Computed values

Task: estimate the evGW0 result for AlO6Sc3 (space group R3).
Answer: calculated band gap Eg 7.64 eV

Q: What does DD-RSH-CAM with spin-orbit coupling give for ZnH8C6O4 (space group P-1)?
A: The calculated band gap Eg is 9.72 eV.

Q: What does an optimally tuned hybrid with spin-orbit coupling give for Al6O12Sr4Te sodalite?
A: The calculated band gap Eg is 5.01 eV.

Task: estimate the DFT-HSE06 result for CdGeIn2N4 (space group Pmn21).
Answer: calculated band gap Eg 1.40 eV

Task: estimate the G0W0 with spin-orbit coupling result for Zn4SeS3 (space group P-43m).
Answer: calculated band gap Eg 3.30 eV

Q: What does DFT-r2SCAN give for C3Nb2Zr2 (space group C2/m)?
A: The calculated band gap Eg is 0.00 eV.

Q: What does DFT-HSE06 give for HfO4Sn (space group Cmmm)?
A: The calculated band gap Eg is 4.12 eV.

Task: estimate the DFT-HSE06 result for Be3Te4Zn (space group P-43m).
Answer: calculated band gap Eg 2.71 eV

Task: estimate the DFT-HSE06 result for forsterite (Mg2SiO4) (space group Pnma).
Answer: calculated band gap Eg 6.70 eV
Measurements on it find a band gap of 8.8 eV (forsterite, olivine, approximate).

Task: estimate the DFT-HSE06 result for LaVN3 (space group P1).
Answer: calculated band gap Eg 1.62 eV

Task: estimate the DD-r2SCANH with spin-orbit coupling result for Ag2AlGaTe4 (space group I-4).
Answer: calculated band gap Eg 1.56 eV

Q: What does DFT-r2SCAN give for Nb5Sn (space group C2/m)?
A: The calculated band gap Eg is 0.00 eV.

Q: What does DFT-HSE06 give for C3La2N6 (space group C2/c)?
A: The calculated band gap Eg is 3.94 eV.

Q: What does DFT-HSE06 give for AsSe2 (space group C2)?
A: The calculated band gap Eg is 1.81 eV.

Q: What does DD-r2SCANH with spin-orbit coupling give for Ag2AlGaS4 (space group I-4)?
A: The calculated band gap Eg is 3.19 eV.

Q: What does evGW0 give for F10KY3 (space group Fm-3m)?
A: The calculated band gap Eg is 11.71 eV.

Task: estimate the G0W0 with spin-orbit coupling result for Ba3Mo2O9 (space group R-3c).
Answer: calculated band gap Eg 4.77 eV

Task: estimate the DFT-r2SCAN result for FeSbTe (space group P21/c).
Answer: calculated band gap Eg 0.00 eV

Q: What does DFT-r2SCAN give for BW2 (space group I4/mcm)?
A: The calculated band gap Eg is 0.00 eV.
Experiment gives BW2 (I4/mcm) a band gap of 0 eV (a metal, no gap).

Task: estimate the r2SCAN+rVV10 result for beta-GaN.
Answer: calculated band gap Eg 2.17 eV
When it is measured, the band gap is 3.3 eV (zincblende, 0 K, direct).

Q: What does DFT-HSE06 give for CuAu-I ordered InGaAs2 (space group P-4m2)?
A: The calculated band gap Eg is 0.71 eV.
Measurements on Ga0.5In0.5As (alloy, F-43m) find a band gap of 0.72 eV (polycrystal, 300 K, direct, n = 5e16 to 2.5e18 cm-3, photoconductivity).

Task: estimate the HSEsol result for AlCOSc (space group P63mc).
Answer: calculated band gap Eg 2.15 eV

Q: What does DFT-HSE06 give for Cu2S2Sr (space group I41/amd)?
A: The calculated band gap Eg is 3.07 eV.

Task: estimate the TASK result for Ba2HfTiO6 (space group P4mm).
Answer: calculated band gap Eg 3.42 eV
Experiment gives BaHf0.5Ti0.5O3 (alloy, amorphous) an optical gap of 4.6 eV (film, direct allowed transition fit, spectroscopic ellipsometry).

Task: estimate the evGW0 result for pyrochlore Hf2O7Y2 (space group Fd-3m).
Answer: calculated band gap Eg 5.63 eV

Task: estimate the GW (G0W0 from r2SCAN) result for Al2CaF9K (space group C2221).
Answer: calculated band gap Eg 12.59 eV

Task: estimate the DD-r2SCANH with spin-orbit coupling result for Mg3MoO6 (space group R3).
Answer: calculated band gap Eg 4.71 eV

Q: What does r2SCAN+rVV10 give for NbTa2Te6 (space group C2/m)?
A: The calculated band gap Eg is 0.00 eV.

Task: estimate the DFT-r2SCAN result for AlCo6Si (space group P4/mmm).
Answer: calculated band gap Eg 0.00 eV

Q: What does DFT-HSE06 give for BaTi2O5 (space group C2)?
A: The calculated band gap Eg is 3.68 eV.
Experiment gives BaTi2O5 (C2) a band gap of 3.4 eV (single crystal, optical absorption edge).

Task: estimate the an optimally tuned hybrid with spin-orbit coupling result for PbBi2Nb2O9 (space group I4/mmm).
Answer: calculated band gap Eg 2.42 eV
Experimentally, PbBi2Nb2O9 (Aurivillius, Cmc21) has a band gap of 2.88 eV (undoped, single-phase).

Q: What does DFT-HSE06 give for Si2C2H3Cl5 (space group P-1)?
A: The calculated band gap Eg is 6.41 eV.